With PBE+D3(BJ), we obtain for trigonal SnTaVS₆ (space group P312, #149) a computed E_gap of 0.0 eV.

Calculations on rhombohedral ordered AlAs₀.₅Sb₀.₅(112̄0) (space group R3m, #160) (6.3 Å thin film) with HSE yield a computed E_gap of 0.7 eV.

With LDA, we obtain for wurtzite magnesium telluride(112̄0) (11.4 Å thin film) a computed E_gap of 2.7 eV. Experiment gives bulk MgTe (β, wurtzite, P63mc) a band gap of 3.49 eV (direct).

Calculations on a sheet of monoclinic Ga₃Se₂S (space group Cm, #8) (layer number N = 1) with HSE06@PBE yield a computed E_gap of 3.0 eV.

With HSE06@PBE, we obtain for Ca4Hf3ZrS12 (space group Pm) a computed E_gap of 1.5 eV.

Calculations on rhombohedral Li₂TaNbO₆ (space group R3, #146) with HSE06@PBE yield a computed E_gap of 5.5 eV.

With LAK, we obtain for a sheet of monoclinic ordered GeS₀.₅Se₀.₅ (space group P2₁/m, #11) (3-layer) a computed E_gap of 1.3 eV. Experimentally, bulk GeS0.5Se0.5 (alloy, Pnma) has a band gap of 1.28 eV (optical absorption).

With GGA-PBE, we obtain for monoclinic PdNi₅ (space group P2/m, #10) a computed E_gap of 0.0 eV.

Calculations on the (100) surface of LiBaGaP2 (space group I-4m2) (6.0 Å film) with PBE+D3 yield a computed E_gap of 0.0 eV.

With HSE06@PBE, we obtain for monoclinic Pb₂SnS₃(010) (space group P2₁/m, #11) (8.4 Å thin film) a computed E_gap of 1.9 eV.

Calculations on a sheet of GeSSe (space group P3m1) (1 layer) with HSE03 yield a computed E_gap of 0.6 eV.

With r²SCAN, we obtain for monoclinic NbS₂Cl₂ (space group C2/m, #12) a computed E_gap of 1.6 eV. In experiments on it, the band gap is 1.89 eV (single crystal, 298 K, indirect, optical absorption).